Computed values

Q: What does PBEsol+SOC give for Al1 Nd2 Ni4 Si3 [P-4m2]?
A: The DOS near E_F (about ±0.2 eV) is 1.628 states/eV per atom, the largest local magnetic moment (spin contribution) is 2.887 μB and the max. abs. orbital moment on a single atom is 2.150 μB.

Q: What does LDA give for disodium carbonate (Na2CO3) [P63/mmc] (under biaxial strain of -1% in the (0001) plane)?
A: The average volume per atom is 11.4 Å³ per atom.
When unstrained Na2CO3 (C2/m) is measured, the volume is 11.39 Å³/atom (110 K, diffraction).

Task: estimate the PBEsol+U result for spinel zinc gallium oxide (ε_[001] = +1.6%, uniaxial).
Answer: electron band mass 0.24 m0

Task: estimate the MACE-MPA-0 (machine-learned potential) result for ScTa5 [C2/m].
Answer: Voigt–Reuss–Hill shear modulus 35.86 GPa, VRH Young's modulus 99.09 GPa, Voigt-Reuss-Hill Poisson ratio ν_VRH 0.382, polycrystalline longitudinal sound velocity 3.660 km/s, isotropic aggregate V_S 1.601 km/s and Debye temperature from elastic constants 202.5 K

Q: What does r2SCAN+D3(BJ) give for C8H8Fe2N8O4S2 [P-1]?
A: The average volume per atom is 12.1 Å³ per atom.
Experiment gives C8H8Fe2N8O4S2 (P-1) a volume of 12.20 Å³/atom (183 K, diffraction).

Task: estimate the rVV10 result for C4 N5 Se3 [P-1] (under biaxial strain of -2% in the (001) plane).
Answer: average volume per atom 14.3 Å³ per atom

Q: What does GGA-PBEsol give for V2Ru4ZnSi [P4/nmm]?
A: The average volume per atom is 12.8 Å³ per atom.

Q: What does optB88-vdW give for Al1 Ba2 Zn1 [Imm2] (under biaxial strain of -0.75% in the (100) plane)?
A: The average in-plane stress (σ_xx + σ_yy)/2 (tensile > 0) is -0.464 GPa.

Task: estimate the GGA-PBEsol result for Al3 As2 B4 N5 [Imm2].
Answer: computed bandgap 0.00 eV

Task: estimate the r2SCAN+rVV10 result for C3H6N8O [P21/c] (at 1 GPa).
Answer: average volume per atom 8.8 Å³ per atom
As measured, C3H6N8O (P21/c) at ambient pressure has a volume of 9.62 Å³/atom (116 K, diffraction).

Q: What does MACE-MPA-0 (machine-learned potential) give for Nb [Pm-3n]?
A: The average volume per atom is 18.8 Å³ per atom.
Experimentally, Nb (Im-3m) has a volume of 17.98 Å³/atom (diffraction).

Task: estimate the GFN1-xTB (tight binding) result for Ga4Al3P2As5 [R3m].
Answer: average volume per atom 22.7 Å³ per atom